When Na2TiCrSe4 (space group #10) is calculated with WC (remark: doubtful), the density of states within about 0.2 eV of the Fermi level is 0.411 states/eV per atom.
We ran DFT (r2SCAN) on ordered CdS0.4Se0.6 (space group #160) (+1% biaxial strain in the (0001) plane, other dimensions held) (remark: without LO-TO splitting) and found that its top optical phonon is 282 cm-1.
We ran r²SCAN+D3(BJ)-ATM on Cs5CuSb2 (space group #166) and found that its mean electron mass is 0.49 m_e.
We ran DFT (r2SCAN) on OsPdSb (space group #216) and found that its energy of formation is 0.31 eV/atom.
We ran TM on AgAl7 (space group C2/m) and found that its density of states within about 0.2 eV of the Fermi level is 0.381 states/eV per atom.
When GaBP2 (space group #115) is calculated with DFT (r2SCAN), the mean electron mass is 0.26 m_e.
When RaNaSF (space group P4/nmm) is calculated with HISS (remark: without LO-TO splitting), the top optical phonon is 317 cm-1.
When CuInSiS4 (space group #82) (-0.5% biaxial strain in the (001) plane) is calculated with PET-OMat-S+D3(BJ) (machine-learned potential), the volume is 21.0 Å³/atom.
We ran DFT (PBEsol) on In4NP2As (space group #156) (remark: without LO-TO splitting) and found that its top optical phonon is 499 cm-1.
We ran DFT (r2SCAN) on VHf2NbC4 (space group #65) (on the lattice of VTa2NbC4) and found that its density of states within about 0.2 eV of the Fermi level is 0.361 states/eV per atom.
We ran DFT (PBEsol) on Ga4Al2SbAs5 (space group #5) and found that its volume is 19.0 Å³/atom.
When MgGa4P4S (space group #160) (on the lattice of CdGa4P4S) is calculated with DFT (LDA), the theoretical band gap is 1.10 eV.
When AgIn2Sn (space group #99) is calculated with PET-OMat-S (machine-learned potential) (remark: without LO-TO splitting), the top optical phonon is 109 cm-1.
When Hg2Cd2SeTe3 (space group #42) is calculated with MVS, the theoretical band gap is 1.40 eV.
We ran PET-OMAD-S (machine-learned potential) on BaCaAgAu2 (space group #119) and found that its bulk modulus is 50 GPa.
We ran MACE-MPA-0 (machine-learned potential) on Al2In2PAsSb2 (space group Cm) (-1.5% uniaxial strain along [100]) (remark: without LO-TO splitting) and found that its top optical phonon is 341 cm-1.
We ran HSE12s on EuMn2Bi2 (space group #164) (remark: not the ground state) and found that its volume is 31.5 Å³/atom.
When NiAs-type titanium arsenide (space group #194) (at 6 GPa) is calculated with optB88-vdW, the density of states within about 0.2 eV of the Fermi level is 0.811 states/eV per atom and the mean Fermi velocity is 2.951 10⁵ m/s.
When SrCaRu4P4 (space group #65) is calculated with DFT (PBEsol), the bulk modulus is 93 GPa.
We ran DFT (r2SCAN) on digallium pentatelluride (Ga2Te5) (space group #87) (+2.4% uniaxial strain along [001], other dimensions held) and found that its theoretical band gap is 1.29 eV. In the lab, Ga2Te5 (I4/m) shows a smallest direct gap of 1.36 eV (film, optical absorption corrected for scattering).
When CsZn4Bi3 (space group #123) is calculated with hybrid DFT (HSE06), the bulk modulus is 23 GPa.
When AsCl2Br (space group P1) is calculated with rVV10, the energy of formation is -0.80 eV/atom.
When Rh4ZnGe2 (space group #123) is calculated with DFT (PBEsol), the density of states within about 0.2 eV of the Fermi level is 0.322 states/eV per atom, the shear modulus (Hill average) is 87.53 GPa, the Young's modulus (Hill average) is 230.7 GPa, the elastic constant C11 is 329.9 GPa, the elastic constant C12 is 150.0 GPa and the elastic constant C13 is 146.2 GPa.
We ran DFT (LDA) on CdZnSi2SbP3 (space group #1) and found that its volume is 21.2 Å³/atom.